First-principles data

* NbHTe$_{2}$ (R3m, No. 160): r²SCAN+rVV10 shear modulus 29 GPa, Young's modulus 70 GPa
* Mg2CdSe3 (Cc), (33-1) surface: r²SCAN+rVV10 surface energy 0.58 J/m2
* KCu11(PO4)4 (Cm): r²SCANh volume 13.0 Å³/atom
* Ca$_{2}$Zr$_{3}$O$_{8}$ (C2/m, No. 12): DD-r²SCANH with spin-orbit coupling excess of the least direct gap over the band gap by DD-r2SCANH 0.11 eV
* Cu$_{2}$InGaTe$_{2}$Se$_{2}$ (C2, No. 5), O interstitial: r²SCAN+rVV10, against HSE06's band edges defect's acceptor level, above the valence-band top 0.35 eV, defect's deepest level, from the nearer band edge 0.35 eV
* Er$_{2}$CoAl$_{4}$Ge$_{2}$ (I4/mmm, No. 139): r2SCAN density 6.66 g/cm³, energy above competing phases -54 meV/atom, states at Fermi level 0.19 per eV per atom
* BaAu (Pnma, No. 62), neutral Au vacancy defect, μ_Au at the Au-rich limit: r2SCAN formation energy 1.57 eV
* α-stannous pyrophosphate: HSE06 formation energy -1.97 eV/atom
* sillenite Bi$_{12}$GaO$_{20}$: r²SCAN+rVV10 volume 15.4 Å³/atom
* Fe9Ti3O16 (P-1): r²SCAN+U shear modulus 55 GPa, Young's modulus 150 GPa
* YTOS (Y$_{2}$Ti$_{2}$O$_{5}$S$_{2}$) (I4/mmm, No. 139), (001) face: HSE06, as a correction to r²SCAN+rVV10 ionisation energy by HSE06 6.89 eV, electron affinity by HSE06 at the most stable face 4.92 eV
* orthorhombic PbTm2Se4 (Pnma, orthorhombic): HSE06 (remark: 4f levels left out) theoretical least direct gap 2.66 eV, theoretical band gap with spin-orbit coupling 2.18 eV
* AgHg2InS4 (Cm), (010) surface: r²SCAN+rVV10 (remark: perhaps lowered by a distortion) surface energy 0.38 J/m2
* scheelite hafnium germanate, pH: 7: a Pourbaix diagram (r²SCAN, with tabulated energies of ions and oxides) driving force to decompose in water at pH 7 and 1.23 V 0.00 eV per atom, share of its atoms other than O and H that dissolve or leave as gas at pH 7 and 1.23 V 0.00 %, volume of the solids with oxygen that it turns into at pH 7 and 1.23 V, over its own 0.0
* AgAu$_{4}$Sn (C2/m, No. 12): r2SCAN bulk modulus 121 GPa
* dinickel boride (Ni$_{2}$B) (I4/mcm, No. 140): r²SCAN+rVV10 volume 8.5 Å³/atom; vs experiment: volume = 8.82 Å³/atom (diffraction)
* LiMg$_{14}$AlO$_{16}$ (P4/mmm, No. 123), (001) face: r2SCAN surface energy 1.07 J/m2
* chromium titanium aluminum carbide (TiCr$_{2}$AlC$_{2}$) (P6$_{3}$/mmc, No. 194): r2SCAN bulk modulus 167 GPa
* InAlP2 (P-4m2), Be on Al's site: the study of a defect (r²SCAN, against HSE06's band edges) defect's formation energy in mid-gap, under the growth that favours it 0.23 eV
* NaCuZr$_{2}$F$_{11}$ (P$\bar{1}$, No. 2): r²SCAN+U formation energy -3.50 eV/atom
* Mo3B2 (P4/mbm): r2SCAN adsorption energy of H2O less that of NH3 by r2SCAN 0.385 eV
* NiFeV4O12 (C2/m): r2SCAN largest atomic moment 3.30 μB, magnetisation 0.00 T, lead of parallel spins over the best other order -2 meV per magnetic atom
* Sc2PtGe (Amm2): r2SCAN net magnetic moment 0.00 μB/atom
* Cr$_{4}$Ni$_{15}$Ga (I4/m, No. 87): r2SCAN volume 11.0 Å³/atom
* Pd$_{6}$Ag$_{2}$S (Fm$\bar{3}$m, No. 225), (110) face: r2SCAN work function 4.71 eV
* Na$_{2}$UTiO$_{6}$ (P2$_{1}$/c, No. 14): HSEsol formation energy -2.91 eV/atom
* CuMg2InS4 (I-42m), (102) surface: r2SCAN adsorption energy of whole CH4 in r2SCAN -0.24 eV
* Os$_{2}$B$_{3}$ (P6$_{3}$/mmc, No. 194), (20$\bar{2}$1) face: r2SCAN surface energy 2.86 J/m2
* Ti$_{3}$CSb (Imma, No. 74): r2SCAN bulk modulus 159 GPa
* Li$_{5}$InSn (R3m, No. 160), (0001) face: RPBE adsorption energy of O by RPBE -1.16 eV, adsorption energy of CO by RPBE -0.50 eV, adsorption energy of O less that of CO by RPBE -0.66 eV
* calcium tellurite (CaTeO$_{3}$) (Pnma, No. 62): r²SCAN+rVV10 shear modulus 38 GPa, Young's modulus 97 GPa
* lithium indium telluride (LiInTe$_{2}$) (I$\bar{4}$2d, No. 122), (110) face: HSE06, as a correction to r²SCAN+rVV10 ionisation energy by HSE06 6.01 eV, electron affinity by HSE06 at the most stable face 3.54 eV